Crystal  Symmetry  System  Functional  Result  measured
GaSe  -  2D sheet  DFT-r2SCAN  CBM depth below vacuum 3.6 eV  -
trigonal ScCuS2  P3m1  uniaxially strained by -0.8% along [0001]  MACE-MPA-0 (machine-learned potential)  V/N 18 Å^3/atom  unstrained ScCuS2 (P3m1): volume 18.40 Å³/atom (diffraction)